DFT results

## orthorhombic CsVO3 (cesium vanadium trioxide) (Pbcm)
LAK results
lattice parameter a: 5.453 angstrom
cell length b: 12.230 angstrom
unit-cell edge length c: 5.788 angstrom
experiment: a = 5.393, b = 12.249, c = 5.786 Å (diffraction, on the paper's own axes)

## triphylite (lithium iron(II) phosphate)
DFT-HSE06 results
calculated energy band gap: 4.15 eV